VO(PO4) (Pnma): calculated and measured properties

Volume: calculated: r2SCAN 13.79 Å³/atom | expt.: 11.87 Å³/atom (diffraction)